First-principles data

compound; symmetry; theory; remark; result; measured
RuTiRhO6; No. 163; HSE; -; calculated smallest direct gap 1.24 eV; -
TaCuS3; No. 11; HSE; -; "calculated smallest direct gap 0.99 eV; calculated Eg^SOC 0.85 eV; calculated minimum vertical band gap in the presence of SOC 0.99 eV"; TaCuS3 (Pnma): band gap = 1.24 eV (photoluminescence), optical gap = 1.0 eV (roughly, at an unstated temperature, by diffuse reflectance, on a powder)
BaSi4O9; No. 150; HSE; -; "calculated smallest direct gap 6.45 eV; calculated Eg^SOC 6.45 eV"; -
Rb3FeSe4; C2; HSE; -; calculated smallest direct gap 1.81 eV; -
SrCs4H6; No. 167; HSE; -; "calculated smallest direct gap 4.03 eV; calculated Eg^SOC 3.99 eV"; -
Au2K3RbSb2; No. 6; HSE; -; "calculated smallest direct gap 1.55 eV; calculated Eg^SOC 1.40 eV; calculated minimum vertical band gap in the presence of SOC 1.48 eV"; -
γ-MoNa2O4; -; HSE; -; "calculated smallest direct gap 5.69 eV; calculated Eg^SOC 5.66 eV"; MoNa2O4 (Fd-3m): optical gap = 4.57 eV (absorption edge from [F(R)hv]^2 plot, UV-Vis diffuse reflectance)
K3RbF4; No. 65; HSE; -; "calculated smallest direct gap 8.04 eV; calculated Eg^SOC 8.01 eV"; -
BaKSeBr; No. 123; HSE; -; "calculated smallest direct gap 3.18 eV; calculated Eg^SOC 3.02 eV; calculated minimum vertical band gap in the presence of SOC 3.02 eV"; -
LaTaO4; P21/c; HSE; -; "calculated smallest direct gap 4.32 eV; calculated Eg^SOC 4.27 eV; calculated minimum vertical band gap in the presence of SOC 4.31 eV"; -
PaHoN2Se; No. 107; r²SCAN; 4f levels left out; "calculated smallest direct gap 2.06 eV; calculated Eg^SOC 1.65 eV; calculated minimum vertical band gap in the presence of SOC 1.80 eV"; -
Eu2CuS2O14Te2; No. 2; r²SCAN+U; -; "calculated smallest direct gap 0.27 eV; calculated Eg^SOC 0.26 eV"; -
TlNbK6As4; No. 62; HSE; -; "calculated smallest direct gap 1.84 eV; calculated Eg^SOC 1.75 eV; calculated minimum vertical band gap in the presence of SOC 1.78 eV"; -
Ba2Mn2O5; Pbam; HSE; -; calculated smallest direct gap 2.97 eV; -
CuCeRb2F8; No. 2; HSE; -; calculated smallest direct gap 3.14 eV; -
K2CuRhCl6; Fm-3m; HSE; -; "calculated smallest direct gap 2.06 eV; calculated Eg^SOC 1.44 eV"; -
BiCuMo2O8; P1; HSE; -; "calculated smallest direct gap 1.99 eV; calculated Eg^SOC 1.66 eV; calculated minimum vertical band gap in the presence of SOC 1.67 eV"; -
NaYI4O12; No. 9; HSE; -; "calculated smallest direct gap 4.64 eV; calculated Eg^SOC 4.56 eV; calculated minimum vertical band gap in the presence of SOC 4.59 eV"; -
Ti2Ba2CsF11; No. 119; HSE; -; calculated smallest direct gap 3.26 eV; -
KIn2TiCl6; P-1; HSE; -; calculated smallest direct gap 2.61 eV; -
Y3Lu5O12; No. 24; HSE; -; "calculated smallest direct gap 5.54 eV; calculated Eg^SOC 5.51 eV; calculated minimum vertical band gap in the presence of SOC 5.51 eV"; -
TiMn3O8; No. 186; r²SCAN+U; -; calculated smallest direct gap 2.29 eV; -
CeNa2F6; No. 150; r²SCAN; -; calculated smallest direct gap 2.74 eV; -
Hg2PbRb3F9; No. 164; HSE; -; "calculated smallest direct gap 3.84 eV; calculated Eg^SOC 2.50 eV; calculated minimum vertical band gap in the presence of SOC 3.77 eV"; -
Rb2TlPbF6; C2; HSE; -; calculated smallest direct gap 1.17 eV; -
PtHg2K2Cl8; No. 12; HSE; -; "calculated smallest direct gap 3.35 eV; calculated Eg^SOC 2.93 eV; calculated minimum vertical band gap in the presence of SOC 3.01 eV"; -
C7H17NO7S; No. 2; HSE; -; "calculated smallest direct gap 7.23 eV; calculated Eg^SOC 7.22 eV"; -
BaInMoF6; P-3; HSE; -; calculated smallest direct gap 2.94 eV; -
VBa4N4; No. 2; HSE; -; "calculated smallest direct gap 0.46 eV; calculated Eg^SOC 0.36 eV; calculated minimum vertical band gap in the presence of SOC 0.47 eV"; -
Dy2S3; No. 62; HSE; 4f levels left out; calculated smallest direct gap 1.34 eV; band gap = 1.77 eV (orthorhombic)
HgAg2GeTe2S2; No. 5; HSE; -; "calculated smallest direct gap 0.86 eV; calculated Eg^SOC 0.72 eV; calculated minimum vertical band gap in the presence of SOC 0.74 eV"; -
ReCs3H8; No. 121; r²SCAN; -; "calculated smallest direct gap 2.20 eV; calculated Eg^SOC 2.19 eV"; -